{"compound": "SnBaS₂", "system": "(010) slab, about 12 Å thick", "method": "PW91", "calculated band-gap energy [eV]": 1.82}
{"compound": "GaInN₂(112̄0) surface", "space_group": "No. 156", "system": "10.1 Å film", "method": "HSE06@PBE", "calculated band-gap energy [eV]": 1.65, "measured": "In0.5Ga0.5N (alloy, wurtzite, P63mc): band gap = 1.75 eV (film, 295 K, optical absorption)"}
{"compound": "AgLiF₂", "space_group": "No. 123", "method": "r2SCAN+rVV10", "calculated band-gap energy [eV]": 1.34}
{"compound": "CrGeTe2", "space_group": "Pnnm", "method": "GGA-PBE", "calculated band-gap energy [eV]": 0.00}